First-principles data

When CdSe (P4₂/mnm, no. 136) is calculated with DFT-HSE06, the calculated electronic band gap is 1.7 eV. As measured, CdSe (phase not stated) has a band gap of 1.74 eV (bulk, direct).
When ZnK₂RbCsSb₂ (R3m, no. 160) is calculated with DFT (LDA), the calculated electronic band gap is 0.7 eV.
When ordered Si₀.₅Sn₀.₅ (Cm, no. 8) (under 3 GPa pressure) is calculated with GFN1-xTB (tight binding) (remark: without LO-TO splitting), the top zone-centre optical mode is 511 cm⁻¹.
When Al₃Rh (Cmcm, no. 63) is calculated with PBEsol+DMFT, the max. long-lived d moment (PM state) is 0.026 μ_B, the highest instantaneous on-site magnetic moment of the d electrons is 1.121 μ_B and the effective mass enhancement is 1.030.
When Hf₂VS₃Se₃ (P3m1, no. 156) is calculated with rVV10, the ΔEf is -1.2 eV per atom.
We ran DFT-HSE06 on CdCaSrAsSb (Cmc2₁, no. 36) (uniaxial strain ε = -1% along [100]) and found that its calculated electronic band gap is 1.2 eV.
When Sc4RuAg3 (P4/mmm) is calculated with MS0, the ΔEf is -0.5 eV per atom.
When RbIBr₂ (P6₃/mmc, no. 194) is calculated with HISS, the volume is 54 A^3/atom.
We ran HSE06+BSE on Be2PN3 (Cmc21) (at 5 GPa) and found that its refractive index at λ = 589 nm from the Bethe–Salpeter equation is 2.147.
We ran DFT-PBEsol on In₃BP₃Sb (Amm2, no. 38) and found that its lowest zone-center optical phonon frequency (negative if imaginary) is 49.07 cm⁻¹.
When Au3VTe4 (P-43m) is calculated with vdW-DF, the volume is 33 A^3/atom.
When ScLaO₃ (P6̄m2, no. 187) is calculated with DFT-PBEsol, the lowest zone-center optical phonon frequency (negative if imaginary) is 108.6 cm⁻¹, the average high-frequency dielectric constant is 4.005, the orientation-averaged phonon thermal conductivity at 300 K is 9.977 W/(m·K), the κph(300 K) perpendicular to the c axis is 8.961 W/(m·K), the κL along the c axis at 300 K is 12.01 W/(m·K) and the average κL at 300 K (isotopically pure) is 9.980 W/(m·K).
We ran GFN1-xTB (tight binding) on ordered Ge₀.₅Si₀.₅C (P4̄m2, no. 115) (+2% (001) biaxial strain) and found that its E_strain is 9.095 meV per atom and its mean in-plane normal stress in the tension-positive convention is 6.079 GPa.
We ran DFT-r2SCAN on CrYF₆ (R3̄, no. 148) (-3% (0001) biaxial strain) and found that its magnetic moment per atom is 0.4 μB per atom.
We ran DFT-r2SCAN on 9R-ZnS (R3m, no. 160) and found that its εs is 8. In the lab, ZnS (phase not stated) shows a static permittivity of 8.37 (single crystal).
We ran DFT-HSE06 on Sr₃SSe₂ (P3̄m1, no. 164) (uniaxial strain ε = -0.5% along [11̄00]) and found that its calculated electronic band gap is 3.1 eV.
When Hf2Sn2Te3S5 (P1) is calculated with rVV10 (remark: doubtful: it relaxed to a cell whose proportions differ from the given one's by over 8%), the ΔEf is -0.8 eV per atom.
We ran DFT-HSE06 on SnCs₂Cl₂I₂ (I4/mmm, no. 139) and found that its cell length a is 5.638 Å, its length of lattice vector c is 19.33 Å, its ρ is 3.833 g/cc, its average nearest-neighbour interatomic distance is 3.201 Å, its shortest center-to-vertex distance in the Sn coordination polyhedron is 2.819 Å and its longest Sn–neighbour distance in the first coordination sphere is 2.819 Å. In experiments on it, a = 5.59, b = 5.59, c = 18.898 Å (single crystal, 293 K, single-crystal X-ray diffraction).
We ran DSH on TaKF₆ (Fm3̄m, no. 225) and found that its calculated electronic band gap is 14.0 eV.
When AlGa₂N₃ (P3m1, no. 156) (uniaxially strained by +3% along [0001], zero transverse strain) is calculated with DFT-HSE06, the calculated minimum direct energy gap is 3.302 eV. As measured, AlGa2N3 (alloy, P63mc) has a band gap of 4.09 eV (film, photoluminescence peak).
We ran DFT-r2SCAN on InCo (Pm3̄m, no. 221) and found that its average DOS within approximately ±0.2 eV of the Fermi level is 0.608 states/eV per atom, its average Fermi velocity is 5.289 10⁵ m/s, its degree of spin polarisation around EF is -30.05 % and its largest atomic spin magnetic moment is 0.923 μ_B.
When GaTa (P2₁/m, no. 11) is calculated with rMS-RPBEl, the average DOS within approximately ±0.4 eV of the Fermi level is 0.262 states/eV per atom.
When Ti2W (I4/mmm) (+3% biaxial strain in the (001) plane) is calculated with r²SCAN+SOC, the average DOS within approximately ±0.2 eV of the Fermi level is 1.684 states/eV per atom, the average Fermi velocity is 2.421 10⁵ m/s, the E_strain is 14.70 meV per atom and the mean in-plane normal stress in the tension-positive convention is 3.904 GPa.
We ran r²SCAN+SOC on La₂Y₂PSbBi₂ (P2/m, no. 10) (+1.2% (100) biaxial strain) and found that its average DOS within approximately ±0.2 eV of the Fermi level is 0.145 states/eV per atom.